Simulation summary

According to PET-OMat-S (machine-learned potential), α-CaH2 (-2.4% (010) biaxial strain) has an average volume per atom of 11.5 Å3/atom. Measurements on unstrained CaH2 (Pnma) find a volume of 12.23 Å³/atom (293 K, diffraction).

According to PET-OMat-S (machine-learned potential), Au2HgIn in P-6m2 (under 0.5 GPa pressure) has an average volume per atom of 23.6 Å3/atom.

At the PBE level, TaNbAl10 in P312 (+2.25% biaxial strain in the (0001) plane) shows an average volume per atom of 16.8 Å3/atom.

At the PET-OMat-S (machine-learned potential) level, ReTcO6 in P4/mmm shows an average volume per atom of 13.4 Å3/atom.

According to MACE-MPA-0 (machine-learned potential), CuZn4O5 in R3m has an average volume per atom of 12.3 Å3/atom.

According to SevenNet-0 (machine-learned potential), InGaO3 in R-3c has an average volume per atom of 11.3 Å3/atom. Experiment gives InGaO3 (P63/mmc) a volume of 11.42 Å³/atom (diffraction).

At the optB88-vdW level, AlB7As8 in Pmm2 shows an average volume per atom of 19.8 Å3/atom.

According to PBE, TiIrO4 in Pmmm (under uniaxial strain of -1% in the [010] direction) has an average volume per atom of 10.8 Å3/atom.